DFT results

[DFT-r2SCAN] AgCoSn2O6 (space group No. 21): largest spin moment on one atom = 2.960 μB
[DFT-PBE] RuCo2PdSi8 (space group No. 160): density = 5.359 g/cm³, mean distance to the nearest neighbour = 2.344 Å, lattice constant a = 3.844 Å, lattice constant c = 39.96 Å, mean distance from the Pd site to its 8 nearest neighbours = 2.512 Å
[r²SCAN+rVV10] Pb2OF2 (space group No. 12): mean electron mass = 0.59 electron masses
[MACE-MPA-0 (machine-learned potential)] TiP (space group No. 194): volume = 15 Å³ per atom
[DFT (LDA)] SnS2, two-dimensional structure: ionization potential = 6.9 eV
[PBE+D3] Sn6C5Ge (space group No. 156), P = 4 GPa: density of states within about 0.4 eV of the Fermi level = 0.158 states/eV per atom
[DFT-PBEsol] ceria (CeO2) (space group No. 225), biaxially strained by +1.5% in the (111) plane: volume = 13 Å³ per atom [experimental value: unstrained CeO2 (Fm-3m): volume 13.19 Å³/atom (295 K, diffraction)]
[DFT-PBEsol] TaMo5N6 (space group No. 156): calculated band gap = 0.0 eV
[DFT-r2SCAN] WNbS4, two-dimensional structure: work function = 6.0 eV
[GW (G0W0 from PBEsol)] antifluorite Li2Te, P = 4 GPa: calculated band gap = 3.4 eV
[MACE-MPA-0 (machine-learned potential)] corundum-type Mg4Ta2O9, biaxially strained by -2.4% in the (11-20) plane: volume = 11 Å³ per atom [experimental value: unstrained Mg4Ta2O9 (P-3c1): volume 10.82 Å³/atom (diffraction)]
[GW (G0W0 from PBE)] cubic InP (space group No. 216): calculated smallest direct gap = 0.923 eV [experimental value: band gap 1.29 eV (zincblende, 300 K)]
[PET-OMat-S (machine-learned potential)] TiPdSi2 (space group No. 26), +3% biaxial strain parallel to (001), zero out-of-plane strain: energy relative to the unstrained cell = 26.24 meV/atom, mean in-plane stress, positive in tension = 8.749 GPa
[rev-vdW-DF2] GeTe, two-dimensional structure: hole mass (harmonic mean over directions) = 0.153 m_e
[DFT (LDA)] ordered Ba0.8Ca0.2SnO3 (space group No. 123): energy of formation = -2.5 eV per atom
[DFT (LDA)] ZnSnO2 (space group No. 99): calculated smallest direct gap = 1.812 eV
[DFT-PBE] AuCuSn2 (space group No. 156): lattice constant a = 4.311 Å, lattice constant c = 16.03 Å, density = 9.613 g/cm³, mean distance to the nearest neighbour = 2.694 Å
[DFT-PBE] CaIrO3 (space group Cmcm), -1% biaxial strain in the (001) plane (remark: doubtful): density of states within about 0.2 eV of the Fermi level = 0.486 states/eV per atom
[DFT (LDA)] ordered Cd0.25Zn0.75O (space group No. 156): calculated smallest direct gap = 0.242 eV [experimental value: Cd0.25Zn0.75O (alloy, P63mc): band gap 2.46 eV (film, near-band-edge luminescence)]
[PBE+D3(BJ)] B4N3P (space group No. 166) (remark: doubtful): hole mass (harmonic mean over directions) = 1.043 m_e
[PW91] Ga4Sb3Bi (space group Cm), Cm order with 46% unlike pairs (remark: doubtful: it includes the strain energy of another functional's geometry): energy of formation = -0.1 eV per atom
[PET-OMat-S+D3(BJ) (machine-learned potential)] ordered Hf0.25Zr0.75O2 (space group No. 38), biaxially strained by -0.5% in the (001) plane: energy relative to the unstrained cell = 0.991 meV/atom, mean in-plane stress, positive in tension = -2.843 GPa
[PBE+U] LiCoV3O8 (space group No. 12): largest spin moment on one atom = 2.680 μB
[DFT-PBE] Pb2ZrTiO6 (space group Pmm2) (remark: doubtful): mean electron mass = 1.15 electron masses